LiH (Fm-3m) (on the r2SCAN structure) was studied in r²SCAN with independent particles and r²SCAN's gap, at long wavelengths, where its RI equals 1.95 and its birefringence δ equals 0.000. Measurements on it find a refractive index of 1.9847 (at 589.2 nm, 298 K, prism refraction). Within vdW-DF3-opt2, Co3O4 (Fd-3m) is found to have a formation enthalpy of -1.21 eV atom⁻¹. Experiment gives Co3O4 (Fd-3m) a formation enthalpy of -880.7 kJ/mol (298 K).